First-principles data

1. ZrTe3 (P2_1/m, no. 11), pH: 7: a Pourbaix diagram (r2SCAN+rVV10, with tabulated energies of ions and oxides) aqueous decomposition free energy ΔG_pbx at 1.23 V and pH 7 4.57 eV per atom, fraction of atoms, not counting oxygen and hydrogen, that pass into solution or the gas phase at pH 7 and a potential of 1.23 V 75 %, volume of O-bearing solid corrosion products normalized to the volume of material consumed (pH 7, 1.23 V) 0.3
2. PaAl4 (Imma), pH: 7: a Pourbaix diagram (r2SCAN, with tabulated energies of ions and oxides) aqueous decomposition free energy ΔG_pbx at 1.23 V and pH 7 8.85 eV per atom, fraction of atoms, not counting oxygen and hydrogen, that pass into solution or the gas phase at pH 7 and a potential of 1.23 V 0.0 %, volume of O-bearing solid corrosion products normalized to the volume of material consumed (pH 7, 1.23 V) 2.3